First-principles data

compound & space group & case & observed & functional & remark & cell volume per atom [Å³/atom] \\
\hline
alpha-CsPbCl$_3$ & - & - & volume = 35.22 Å³/atom (diffraction) & GGA-PBEsol & - & 35.4 \\
Ga$_2$AlInAs$_2$Sb$_2$ & Pm & 1/1 superlattice & - & PET-OMAD-S (machine-learned potential) & - & 27.0 \\
Hf2SeTe3 & P3m1 & - & - & PBE+D3(BJ) & - & 27.5 \\
NbSTe & R3m & - & - & PBE+D3(BJ) & - & 21.7 \\
CuAu-I-type Ga$_2$SbAs & - & 1/1 superlattice & - & PET-MAD-S 1.6 (machine-learned potential) & - & 25.8 \\
chalcopyrite AgGaSe$_2$ & - & - & volume = 24.26 Å³/atom (diffraction) & PET-MAD-S 1.6 (machine-learned potential) & - & 24.9 \\
W$_6$ReMo & P2/m & 1/1 superlattice & - & PW91 & - & 16.0 \\
Co$_3$Pd & Imm2 & - & - & GGA-PBEsol & - & 11.6 \\
HfZrV2Si2Ge2 & Pmm2 & 1 + 1 superlattice & - & GGA-PBEsol & - & 15.9 \\
Al$_2$AsSb & R3m & - & - & PET-OMAD-S (machine-learned potential) & - & 25.9 \\
BaSrHf2O6 & Fm-3m & - & - & GGA-PBEsol & - & 14.1 \\
VCr & Pm$\bar{3}$m & 1/1 superlattice & - & SCAN & - & 12.0 \\
CoIr & P$\bar{3}$m1 & 2/2 superlattice & - & GGA-PBEsol & - & 12.5 \\
NaLiTaNbO$_6$ & R3 & 2/2 superlattice & - & LDA & - & 11.0 \\
Li4BaNaSi2 & P21/m & 2 + 2 superlattice & - & PET-MAD-S 1.6 (machine-learned potential) & doubtful: it relaxed to a cell whose proportions differ from the given one's by over 8% & 22.5 \\
ZrTiTa2W2 & Pmma & 1 + 1 superlattice & - & GGA-PBEsol & - & 17.6 \\
HfTiN$_2$ & C2/m & - & - & GGA-PBE & - & 10.8 \\
fcc Pt & - & - & volume = 15.09 Å³/atom (diffraction) & WC & - & 15.2 \\
Hf$_2$PtGa & Pmmm & - & - & MACE-MPA-0 (machine-learned potential) & - & 18.2 \\
hexagonal close-packed Cd & - & - & volume = 21.59 Å³/atom (diffraction) & r²SCAN+D3(BJ) & - & 20.9 \\
Fe$_2$SiP & Pmc2$_1$ & - & - & GGA-PBEsol & - & 11.0 \\
Hf$_2$TiSnC$_2$O$_2$ & Pm & 2/2 superlattice & - & GGA-PBEsol & - & 13.0 \\
CsK$_3$Cd$_2$Hg$_2$Sb$_4$ & P2/m & 2/2 superlattice & - & GGA-PBE & - & 37.9 \\
Fe$_2$Rh$_2$N & P4/mmm & - & - & SevenNet-0 (machine-learned potential) & - & 12.0 \\